DFT results

Crystal; Symmetry; System; Theory; Remark; Theoretical band gap [eV]; observed
C₅H₄Cl₂OS₂; C2/c; -; HSE06+D3(BJ); -; 4.1; -
Mg₂TaO₃; C2/m; -; DFT-HSE06; doubtful: a missing or small moment may come from starting with too little spin, or none; 0.0; -
SnCd3SeTe3; Amm2; -; LAK; -; 0.3; -
ordered In₀.₅Al₁.₅NP; P3m1; on the lattice of GaAl3N2P2; HSE12s; -; 0.5; -
AgTlMnTe₂; F222; at 1.5 GPa; DFT-HSE06; -; 1.4; -
LiCuSO₄; I4̄; -; B1WC; -; 3.6; -
K₂Na₂PoTe; P4/nmm; -; DD-RSH-CAM; -; 2.7; -
palmierite-type strontium orthovanadate; -; -; mBJ; -; 4.5; optical gap = 3.85 eV (rhombohedral, fundamental absorption boundary, optical absorption)
ordered BiYTe₁.₅S₁.₅; Pm; -; sX-LDA; -; 0.9; -
YIrGe₂; Cmcm; at 6 GPa; DFT-PBEsol; -; 0.0; -
VSnS₃Se; Ima2; +2% biaxial strain in the (001) plane; DFT-PBEsol; -; 0.0; -
NaBiTi₂O₆ (BNT); C2/c; -; DFT-HSE06; -; 4.7; Bi0.5Na0.5TiO3 (rhombohedral perovskite, R3c): band gap = 3.07 eV (powder, UV-vis absorption)
Cd₃Zn₃Se₅Te; P3m1; +1.6% biaxial strain in the (0001) plane; DFT-PBEsol; -; 0.4; -
KCuBi₂O₂Se₂; P4̄m2; -; DFT-PBEsol; -; 0.6; -
Pd₄FeNi₄; I4/mmm; -; HSE12s; -; 0.0; -
SmInTeSe; R3m; -; DFT-HSE06; -; 0.0; -